| compound | space group | system | functional | result | lab value |
|---|---|---|---|---|---|
| Fe3MnPt3Ni5 | Pmmm | - | revPBE | magnetic moment 1.40 μB/atom | - |
| SnSi5Ge6 | C2 | +2% biaxial strain in the (010) plane | DFT (r2SCAN) | average volume per atom 22.9 Å3/atom | - |
| fcc elemental rhodium | - | - | DFT (PBE) | K0 259 GPa | bulk modulus = 264 GPa (fcc, ultrasound) |
| ordered W0.5Mo0.5S2 | - | freestanding sheet, in-plane εxx = εyy = +1.5% | DFT (PBEsol) | electron affinity χ 4.28 eV | - |
| cubic PbHfO3 | Pm-3m | - | DFT (PBEsol) | average electron effective mass 0.26 m_e | - |
| BeGeCTe | R3m | on the lattice of BeSnCTe | rev-vdW-DF2 | N(E) within ~0.2 eV of EF 0.576 states/eV per atom; avg. Fermi velocity vF 5.890 10⁵ m/s | - |
| Ba | Im-3m | - | DFT (r2SCAN) | elastic constant C44 9.28 GPa; Voigt-Reuss-Hill Poisson ratio ν_VRH 0.206; longitudinal sound speed in the polycrystalline material 2.170 km/s; polycrystalline transverse sound velocity 1.321 km/s; Debye temperature from elastic constants 108.2 K | C44 = 9.5 GPa (single crystal), Poisson's ratio = 0.28 (bcc), longitudinal speed of sound = 2.16 km/s, transverse speed of sound = 1160 m/s (295 K), Debye temperature = 110 K (bcc) |
| gallium aluminum arsenide GaAl2As3 | No. 156 | - | GFN1-xTB (tight binding) | K0 63 GPa | - |